Computed values

| Compound | Space group | System | Method | Remark | Result | lab value |
|---|---|---|---|---|---|---|
| Mo3Rh2Cu3 | #155 | - | DFT-HSE06 | - | DOS within ~0.2 eV of EF 0.552 states/eV per atom | - |
| Au8Ba2Bi3As | #6 | - | DFT-PBEsol | - | enthalpy of formation -0.27 eV atom⁻¹ | - |
| Li2YScTe4 | P-1 | - | SevenNet-l3i5 (machine-learned potential) | - | enthalpy of formation -1.21 eV atom⁻¹ | - |
| Sc2O3 | #61 | - | PET-OMAD-S (machine-learned potential) | - | average volume per atom 11.3 A^3/atom | Sc2O3 (Ia-3): volume = 11.89 Å³/atom (296 K, diffraction) |
| C5H4N2O2 | #11 | P = 4 GPa | DD-r2SCANH | - | calculated Eg 5.64 eV | - |
| V2FeGaN | #123 | - | DFT-PBEsol | - | average volume per atom 11.3 A^3/atom | - |
| LaY4 | #65 | - | DFT-PBEsol | - | DOS within ~0.2 eV of EF 1.592 states/eV per atom; GH 24.17 GPa; Young's modulus E in the Hill approximation 59.83 GPa; ΔE (vs. R-3m phase) 16.77 meV atom⁻¹; VRH Poisson's ratio 0.238; longitudinal sound velocity vl (polycrystalline) 3.684 km/s | - |
| BiMoN3 | #40 | -2% strain applied along the [100] axis | DFT-HSE06 | - | cell length a 3.687 Å; b 14.49 Å; c lattice constant 5.764 Å; ρ 7.483 g/cm3; ⟨dNN⟩ 1.929 Å; d_min(N–first shell) 1.779 Å | - |
| Ta4Ge3P | #166 | - | r2SCAN+SOC | doubtful: it includes the strain energy of another functional's geometry | enthalpy of formation -0.10 eV atom⁻¹ | - |
| Rh3Ni3Cu2Al8 | #123 | - | PET-OMat-S (machine-learned potential) | - | C44 106.5 GPa; VRH Poisson's ratio 0.318; longitudinal sound velocity vl (polycrystalline) 6.054 km/s; transverse sound velocity vt of the polycrystalline aggregate 3.130 km/s; Debye temperature from elastic constants 444.4 K | - |
| Cd4S3Te | #65 | - | DFT-PBEsol | - | enthalpy of formation -0.41 eV atom⁻¹ | - |
| Ti2VTe4 | P-1 | - | PET-OMat-S (machine-learned potential) | - | enthalpy of formation -0.61 eV atom⁻¹ | - |
| W2Co3NiSi6 | #160 | - | MACE-MPA-0 (machine-learned potential) | - | B0 183 GPa | - |
| Sc3CoAu2 | #123 | - | DFT (LDA) | - | average volume per atom 16.9 A^3/atom | - |
| PtAuPb2 | #164 | - | DFT-r2SCAN | - | average volume per atom 24.0 A^3/atom | - |
| ZrTi2MoN4 | #160 | -0.5% equibiaxial strain in (0001) | DFT-r2SCAN | - | cell length a 3.059 Å; c lattice constant 30.31 Å; ρ 6.872 g/cm3; ⟨dNN⟩ 2.148 Å; d_min(Zr–first shell) 2.236 Å; d_max from Zr to its first coordination shell 2.240 Å | - |
| In3Al2P5 | #160 | -2% equibiaxial strain in (11-20) | PET-OMat-S (machine-learned potential) | - | E_strain 8.125 meV atom⁻¹; mean in-plane stress σ∥ (positive = tensile) -2.756 GPa | - |
| MnGe2SeTe2 | #139 | - | DFT-PBEsol | not the ground state | net magnetic moment μ 0.83 μB/atom | - |
| LuOBiS2 | #129 | with the lattice vectors of CeOBiS2 | rev-vdW-DF2 | - | ⟨dNN⟩ 2.472 Å; average nearest-neighbor distance at the 4-coordinate Lu site 2.245 Å | - |
| alpha-HgS | - | shear strain of +4.5% between the [1-100] and [11-20] directions | SCAN0 | - | calculated lowest direct bandgap 3.406 eV | unstrained HgS (α (cinnabar, hexagonal), P3121): band gap = 2.0 eV |
| stannite Cu2ZnGeSe4 | #121 | uniaxially strained by +3% along [110], zero transverse strain | DFT-r2SCAN | - | E_strain 6.728 meV atom⁻¹; uniaxial normal stress (compression negative) 3.206 GPa | - |
| Nb2Mo2AgCu3 | #99 | - | DFT-r2SCAN | - | ρ 9.208 g/cm3; ⟨dNN⟩ 2.646 Å; cell length a 3.270 Å; c lattice constant 11.40 Å; mean radius of the first coordination shell around the niobium site 2.858 Å | - |
| AgInAl5 | #123 | - | DFT-r2SCAN | - | ρ 4.424 g/cm3; ⟨dNN⟩ 2.855 Å; cell length a 4.028 Å; c lattice constant 8.272 Å; mean radius of the first coordination shell around the aluminum site 2.858 Å | - |
| K2PdO2 | #36 | - | DFT-PBEsol | - | mh* (harmonic average over directions) 2.418 m₀; 50th-percentile optical transition energy 5.434 eV | - |